crystal  symmetry  case  experiment  method  result
YSeF  P4/nmm  O substituting for F, 1 in 16  -  PBEsol  energy of substitution 1.31 eV
Cs₂TiF₆ (cesium hexafluorotitanate)  #225  (110) slab, slab thickness = 12.7 Å  -  MS-PBEl  EA 2.69 eV
Ca₂Mg₃Ga  #166  silicon-on-gallium substitution, 25% Si doping  -  r2SCAN+SOC  DOS within ~0.4 eV of EF 0.566 states/eV per atom
ZnO (zinc oxide)  #160  (112̄0) slab, slab thickness = 4.8 Å  ZnO (P63mc): electron affinity 4.38 eV ((11-20) face)  PBEsol  EA 4.39 eV